Calculations on L12 Ag$_3$Au with PBE (remark: doubtful) yield a volume of 17.8 Å³ per atom.

Calculations on CGeSi$_5$Sn in Cm, no. 8 with PBEsol yield a volume of 18.9 Å³ per atom.

With MACE-MPA-0 (machine-learned potential), we obtain for Al$_3$CoTaTi in Amm2, no. 38 a volume of 15.1 Å³ per atom.

Calculations on nickel-site copper (Cu$_\text{Ni}$) (next to 4 Co, 4 Ni and 4 Pt) in Co$_3$Ni$_3$Pt$_2$ in P$\bar{4}$m2, no. 115 (under +0.8% of biaxial strain in the (001) plane, 16.7% Cu) with LDA yield a lattice constant a of 3.598 Å, a lattice constant c of 7.081 Å, a mean distance from the doped site to its 12 nearest neighbours of 2.553 Å and a change in volume per atom of 0.307 %.

With PBE, we obtain for a (111) film of tin (about 8 Å thick, with Ge for the outermost Sn) a density of states within about 0.2 eV of the Fermi level of 0.355 states/eV per atom.

In experiments on bulk ZnO (P63mc), the band gap is 3.37 eV (powder, 10 K, photoluminescence). Calculations on the wurtzite zinc oxide(10$\bar{1}$0) surface in P6$_3$mc, no. 186 (11.2 Å film) with PBEsol+D3(BJ) yield a computed band gap of 1.10 eV.

Calculations on a neutral antimony-site vacancy (V$_\text{Sb}$) (site 1 of 3) in BiSb$_3$Se$_3$Te$_3$ in Cm, no. 8 (30-atom cell, from the pure elements) with r2SCAN+D4 (remark: doubtful: it includes the strain energy of another functional's geometry) yield a defect formation energy of 1.90 eV.

Calculations on Al$_3$AsNP in P3m1, no. 156 with PBE (remark: doubtful: it includes the strain energy of another functional's geometry) yield an energy of formation of -0.53 eV per atom.

Calculations on the AlGaO$_3$(10$\bar{1}$1) surface in R$\bar{3}$, no. 148 (8.1 Å film) with LDA yield an electron affinity of 5.01 eV.

With rVV10, we obtain for CuO$_2$Sn in Cm, no. 8 a computed band gap of 0.00 eV.

With r2SCAN, we obtain for a neutral interstitial nitrogen atom (N$_\text{i}$) in milotaite (PdSbSe) (24-atom cell, from the pure elements) (remark: doubtful: it includes the strain energy of another functional's geometry) a defect formation energy of 3.10 eV.

Calculations on O$_3$Sn$_2$Zn in C2/m, no. 12 with r2SCAN yield a lattice constant a of 9.503 Å, a lattice constant b of 5.385 Å, a lattice constant c of 8.215 Å, a density of 5.983 g/cm³, a mean distance to the nearest neighbour of 2.107 Å and a β of the conventional cell of 112.1 °.

With PBEsol, we obtain for carbon-site boron (B$_\text{C}$) in 2H-silicon carbide in P6$_3$mc, no. 186 (1 in 18) a substitution energy of 2.18 eV.

With PET-OMAD-S (machine-learned potential), we obtain for AgCuIn$_2$Se$_4$ in I$\bar{4}$, no. 82 a bulk modulus of 56 GPa.

With PBE, we obtain for the Mg$_2$O$_4$SnZn(110) surface in I4mm, no. 107 (8.7 Å film) a computed band gap of 2.01 eV.

Calculations on AgAuPt$_2$ in C2/m, no. 12 with WC (remark: doubtful) yield a mean Fermi velocity of 6.426 10⁵ m/s.

With LAK, we obtain for I substituting for S in Hf2SSeTe2 in P3m1 (1 in 4) (remark: doubtful: it includes the strain energy of another functional's geometry) a substitution energy of 0.76 eV.

With MACE-MPA-0+D3(BJ) (machine-learned potential), we obtain for a sheet of MoSeTe in P63mc (1 layer) an energy of formation of -0.35 eV per atom.

With PBEsol, we obtain for a neutral oxygen-site vacancy (V$_\text{O}$) (site 3 of 4) in HZO in Pmmn, no. 59 (48-atom cell) a computed widest gap near the Fermi level of 2.740 eV and a computed gap between filled and empty levels of 1.209 eV.

With PET-OMat-S (machine-learned potential), we obtain for Co$_2$FePt in C2/m, no. 12 an energy of formation of -0.05 eV per atom.

With PET-OMat-S+D3(BJ) (machine-learned potential), we obtain for PtSSe$_3$Sn in Pm, no. 6 a volume of 21.8 Å³ per atom.

Experimentally, BaSrTi2O6 (alloy, Pm-3m) has a band gap of 3.46 eV (film, optical absorption edge). With r2SCAN, we obtain for a neutral oxygen-site vacancy (V$_\text{O}$) (site 3 of 4) in BST50 in P4mm, no. 99 (30-atom cell) (remark: doubtful: the moment doesn't fit the electron count, so bands are partly filled on this k-mesh) a computed widest gap near the Fermi level of 2.153 eV and a computed gap between filled and empty levels of 0.000 eV.

Calculations on a neutral indium-on-arsenic antisite (In$_\text{As}$) in AsIn$_4$P$_3$ in P$\bar{4}$3m, no. 215 (32-atom cell) with r2SCAN yield a net spin moment of the cell of 2.001 μB and a largest spin moment on one atom of 0.310 μB.

In experiments on bulk Zn2SiO4 (willemite, R-3), the band gap is 5.4 eV. With PBEsol, we obtain for the zinc silicate(010) surface in Pbam, no. 55 (9.4 Å film) a computed smallest direct gap of 2.018 eV.

With PET-OMat-S (machine-learned potential), we obtain for a neutral indium-site vacancy (V$_\text{In}$) (site 2 of 4) in AlAs$_6$GaIn$_4$ in P1, no. 1 (36-atom cell, from the pure elements) a defect formation energy of 2.95 eV.

Calculations on AgCl$_2$Na in Pmmn, no. 59 with WC yield a computed band gap of 2.06 eV.

Calculations on sodium bismuth sulfide in R$\bar{3}$m, no. 166 with optB88-vdW yield a volume of 24.5 Å³ per atom.

Calculations on the (11-20) surface of PbSnSSe in R3m (6.4 Å film) with PBE yield a surface energy of 0.35 J/m².

With LDA, we obtain for selenium-site arsenic (As$_\text{Se}$) in 2H beta-gallium selenide (1 in 16) (remark: doubtful) a net spin moment of the cell of 0.000 μB and a largest spin moment on one atom of 0.000 μB.

With PET-MAD-S 1.6+D3(BJ) (machine-learned potential), we obtain for Ga$_3$InN$_4$ in Cm, no. 8 a volume of 12.2 Å³ per atom.

With PET-OMat-S (machine-learned potential), we obtain for a neutral nitrogen-site vacancy (V$_\text{N}$) (site 1 of 4) in Al$_3$InN$_4$ in Cm, no. 8 (32-atom cell, from the pure elements) a defect formation energy of 2.04 eV.

Experiment gives ZnS (10-layer polytype, P63mc) a volume of 19.76 Å³/atom (diffraction). Calculations on rock-salt ZnS in Fm-3m with r2SCAN yield a volume of 16.2 Å³ per atom.